## hexagonal Ca₃SeC₃ (P-6m2, hexagonal)
DD-RSH-CAM results
theoretical energy gap: 2.35 eV

## monoclinic Ag₆Zn₆Sn (C2/m, monoclinic), Cu_Ag (site 3 of 3), 1 out of 12
PBEsol results
electronic DOS in a window of about ±0.4 eV centered on the Fermi energy: 0.266 states/eV per atom

## cubic CaPtGe(001) (P2₁3, cubic), 6.4-Å-thick slab
PBEsol results
surface formation energy: 1.15 J/m²

## orthorhombic Cu₂GaAlTe₄ (Fmm2, orthorhombic)
GW (G0W0 from r²SCAN) results
theoretical energy gap: 0.91 eV
expt.: Cu2GaAlTe4 (alloy, I-42d): band gap = 1.45 eV (nanostructure)

## trigonal TiMoCN (P-3m1, trigonal)
PBEsol results
electronic DOS in a window of about ±0.4 eV centered on the Fermi energy: 0.483 states/eV per atom

## A15 Mo₃Ge
SevenNet-l3i5 (machine-learned potential) results
heat of formation: -0.20 eV/atom
expt.: formation enthalpy = -21 kJ/mol, or -0.0544 eV/atom

## monoclinic Cs₂Pb₂STe₂(010) (C2/m, monoclinic), 10.5-Å-thick slab
PBEsol results
conduction band minimum below the vacuum level: 2.40 eV

## monoclinic Zr₃TiMo₂N₆ (C2/m, monoclinic)
OFR2 results
electronic DOS in a window of about ±0.4 eV centered on the Fermi energy: 0.414 states/eV per atom

## trigonal Rb₂LiRhBr₆(10-10) (P-3m1, trigonal), 18.9-Å-thick slab
r²SCAN+rVV10 results
IP: 5.53 eV

## hexagonal aluminum diboride(11-20) (P6/mmm, hexagonal), 7.5-Å-thick slab
HSE06 results
theoretical energy gap: 0.00 eV

## tetragonal FeCo₄(100) (I4/m, tetragonal), 9.4-Å-thick slab
EAM (force field) results
surface formation energy: 2.14 J/m²

## Sr2Pb4I5Br7 (Pm)
rVV10 results
electron band mass: 0.44 m_e

## beta-zinc molybdate
HSE06 results
theoretical direct band gap: 3.771 eV
expt.: band gap = 3.22 eV (wolframite)

## V3Al (Pm-3n), Ir substituting for Al, 1 in 8
HSE06 results
remark: doubtful: it includes the strain energy of another functional's geometry
ΔE_sub: -1.67 eV

## tetragonal ZrPd₆In (P4/mmm, tetragonal), Nb_Zr, 1 out of 4
r2SCAN results
ΔE_sub: 1.48 eV

## triclinic Pb₈S₄SeTe₃ (P-1, triclinic)
r2SCAN results
cell length a: 4.391 angstrom
b lattice parameter: 7.591 angstrom
unit-cell parameter c: 15.22 angstrom

## Zr₆VGa₂, slab model of the (10-10) surface, ca. 13 Å thick, in the ordered crystal's own setting, outermost Ga sites occupied by In
r2SCAN results
electron work function: 3.85 eV

## In2S3 (R-3c)
r²SCAN+D3(BJ)-ATM results
theoretical largest energy gap near the Fermi level: 1.093 eV
theoretical highest occupied to lowest unoccupied eigenvalue gap: 1.093 eV
expt.: In2S3 (β, I41/amd): band gap = 2.0 eV (direct)

## trigonal SrScPt₂Ga₂(10-10) (P-3m1, trigonal), 11.4-Å-thick slab
PBEsol results
electron work function: 4.22 eV

## tetragonal PtNiCu₂ (I4/mmm, tetragonal), Co_Ni, 1 out of 8
r²SCAN+rVV10 results
remark: doubtful
spin polarisation near the Fermi level: -32.29 %
total magnetic moment per cell: 5.514 μB

## orthorhombic Ti₃VN₄ (Cmmm, orthorhombic)
HSE06 results
electronic DOS in a window of about ±0.4 eV centered on the Fermi energy: 0.346 states/eV per atom

## cubic Mn₆FeGaN₂ (Fm-3m, cubic), P_N, 1 out of 8
r2SCAN results
electronic DOS in a window of about ±0.4 eV centered on the Fermi energy: 0.492 states/eV per atom
spin polarisation near the Fermi level: -30.99 %
total magnetic moment per cell: 87.5 μB
largest single-site spin moment (m_max): 3.247 μB

## cubic perovskite strontium ferrate(IV), P_O, 1 out of 24
r2SCAN results
electronic DOS in a window of about ±0.4 eV centered on the Fermi energy: 0.235 states/eV per atom
largest single-site spin moment (m_max): 3.856 μB

## RbO4Br (Pnma), neutral H interstitial, 48-atom cell, from the pure elements
r²SCAN+rVV10 results
remark: doubtful: it includes the strain energy of another functional's geometry
E_f: -0.68 eV